H3OBr, neutral H vacancy in a sheet, 35-atom cell by LDA (remark: doubtful) → ionization energy 7.4 eV
AuCsI4O12 in C2, monoclinic by PBEsol → lattice constant a 13.71 Å, lattice constant b 5.746 Å, lattice constant c 8.179 Å; vs observed: a = 13.775, b = 5.589, c = 8.482 Å (single crystal, 293 K, single-crystal X-ray diffraction, on the paper's own axes)
Nb2Cu in P4/nmm, (100) surface, 8.1 Å film by r²SCAN+SOC → work function 3.6 eV
Ca2AuZn3 intermetallic in Cm, monoclinic by PET-OMat-S (machine-learned potential) → volume 22 Å³/atom
Mg3PdZn, (110) film, about 9 Å thick (on the ordered crystal's own axes), with Cd for the outermost Mg by PBEsol → work function 4.0 eV
Sc2S3 in R-3c, (10-10) surface, 3.7 Å film by r²SCAN+rVV10 → ionization energy 6.7 eV
PdPtGe in P63mc, (10-10) surface, 14.2 Å film by HSE03 → density of states within about 0.2 eV of the Fermi level 0.325 states/eV per atom
CaSc4Ni5 in P4/mmm, (101) surface, 12.4 Å film by BEEF-vdW (remark: doubtful: it includes the strain energy of another functional's geometry) → surface energy 1.6 J/m2
Hf4TiC5 in I4/m by r2SCAN → volume 12 Å³/atom
BaMgZnGa2 intermetallic in I-4m2, tetragonal, (100) surface plane, 6.8 Å thick by r2SCAN → work function 3.2 eV
Pb2HgS3 (lead mercury sulfide) in C2/m, monoclinic, (001) surface plane, 12.0 Å thick by LDA → theoretical smallest direct gap 1.188 eV
ordered GaP0.75As0.25 in Pm, monoclinic, neutral V(P) (site 2 of 6), 32-atom supercell, referenced to the pure elements by SevenNet-l3i5 (machine-learned potential) → formation energy 2.7 eV
Hf5C3Sn2 in C2/m, neutral Sn vacancy, 30-atom cell by HSE06 → density of states within about 0.4 eV of the Fermi level 0.303 states/eV per atom
ordered Mg0.4Zn0.6S in I-4m2, tetragonal, neutral O(i), 50-atom supercell, referenced to the pure elements by r2SCAN → formation energy -0.6 eV
SrCF (010) in C2/m, monoclinic, 4.1 Å thick by r2SCAN → electron affinity 1.3 eV
lithium hexafluoroplumbate(IV) in R3, rhombohedral, Mn(Li) (site 1 of 2), site fraction 1/8 by MS1 (remark: doubtful: the run may have ended in a false, metastable or unconverged electronic or spin state) → net spin moment of the cell 1.999 μB, largest spin moment on one atom 2.615 μB